| crystal | symmetry | case | experiment | method | atomic volume [Å³/atom] |
|---|---|---|---|---|---|
| trigonal CdSiN2 | P3m1, trigonal | - | - | DFT (PBE) | 12.5 |
| cubic NiAs2 | Fm-3m, cubic | +1.5% [110] uniaxial strain | unstrained NiAs2 (Pnnm): volume = 16.29 Å³/atom (diffraction) | r2SCAN meta-GGA | 16.4 |
| D022 VAl3 | I4/mmm | - | - | CHGNet 0.3.0 (machine-learned potential) | 14.8 |
| trigonal MgZnO2 | P3m1, trigonal | - | - | PET-MAD-S 1.6+D3(BJ) (machine-learned potential) | 11.7 |
| 2H-WS2 | - | - | volume = 17.68 Å³/atom (diffraction) | rev-vdW-DF2 | 18.0 |
| rhombohedral ScCrO3 | R3c, rhombohedral | - | - | DFT (PBE) | 10.8 |
| orthorhombic In4Ga4As7Sb | Amm2, orthorhombic | -1.6% [100] uniaxial strain | - | DFT (PBEsol) | 25.9 |
| tetragonal LaOF | - | - | volume = 16.32 Å³/atom (diffraction) | PBEsol+SOC | 15.5 |
| fcc La | Fm-3m | - | volume = 37.03 Å³/atom (diffraction) | DFT (PBE) | 36.8 |
| ZrMoN2 | P-3m1 | +1% biaxial strain in the (11-20) plane | - | DFT (PBE) | 11.3 |
| Pb4SnSe5 | I4/mmm | - | - | GFN1-xTB (tight binding) | 25.2 |
| 4H-SnS2 | P63mc, hexagonal | - | - | PBE+D3 | 23.3 |
| rhombohedral RbLuSe2 | R-3m, rhombohedral | +1.5% [0001] uniaxial strain | unstrained RbLuSe2 (R-3m): volume = 29.06 Å³/atom (153 K, diffraction) | SevenNet-0+D3(BJ) (machine-learned potential) | 29.0 |
| B2 RuAl | Pm-3m, cubic | - | volume = 13.39 Å³/atom (diffraction) | PET-OMat-S (machine-learned potential) | 13.6 |
| monoclinic Ge2Si5 | Cm, monoclinic | under 1 GPa pressure | - | GFN1-xTB (tight binding) | 22.3 |
| 3R-TaS2 | R3m | at 0.5 GPa | TaS2 (Fmm2) at ambient pressure: volume = 35.06 Å³/atom (diffraction) | rev-vdW-DF2 | 19.1 |